DFT results

Crystal, Space group, System, measured, Method, Remark, Result
AlIn₃Sb₂Bi₂, Fmm2, -2% [010] uniaxial strain, -, DFT-PBEsol, -, density of states within about 0.2 eV of the Fermi level 0.293 states/eV per atom
SnMgS₂, P4mm, under 2 GPa, -, DFT-PBE, -, calculated smallest direct gap 0.764 eV
Lu₄CoSn₈, Pmm2, biaxially strained by +0.5% in the (001) plane, -, DFT-PBEsol, -, "density of states within about 0.4 eV of the Fermi level 0.499 states/eV per atom; energy relative to the unstrained cell 0.431 meV/atom; mean in-plane stress, positive in tension 0.627 GPa"
wurtzite BP, -, biaxially strained by +2% in the (0001) plane, unstrained BP (F-43m): volume = 11.77 Å³/atom (diffraction), PET-OMat-S+D3(BJ) (machine-learned potential), -, volume 11.9 Å³/atom
Cd₆S₃Se₂Te, P31m, +1.5% [11̄00] uniaxial strain, -, DFT (LDA), -, "energy relative to the unstrained cell 0.866 meV/atom; uniaxial stress, positive in tension 0.698 GPa"
TaWMo₂P₄, Pmm2, "biaxially strained by +1.6% in the (001) plane, cell otherwise fixed", -, PET-OMat-S (machine-learned potential), -, "energy relative to the unstrained cell 12.38 meV/atom; mean in-plane stress, positive in tension 7.992 GPa"
Mo₂N, I4₁/amd, biaxially strained by +3% in the (001) plane, unstrained Mo2N (I41/amd): volume = 11.76 Å³/atom (diffraction), PET-OMAD-S (machine-learned potential), -, volume 12.2 Å³/atom
Au₃Bi₂, P3̄m1, -, -, SevenNet-0 (machine-learned potential), without LO-TO splitting, highest zone-center phonon 106 cm-1
La₂RuAlO₆, P4/mmm, -, -, DFT-r2SCAN, -, density 7.179 g/cm³; mean distance to the nearest neighbour 2.056 Å; lattice constant a 5.484 Å; lattice constant c 3.860 Å; mean distance from the Ru site to its 6 nearest neighbours 1.989 Å
Sc₅BN₆, R32, -, -, WC, doubtful: it includes the strain energy of another functional's geometry, formation energy -1.82 eV/atom
pyrochlore Cd₂Sb₂O₇, -, +1% [001] uniaxial strain, -, DFT-PBEsol, doubtful: the differences between the cells may be largely numerical noise or rounding, electron effective mass 0.18 m_e
NiFe, Pm-3m, -, -, PET-OMat-S (machine-learned potential), -, energy relative to the P4/nmm structure 104.6 meV/atom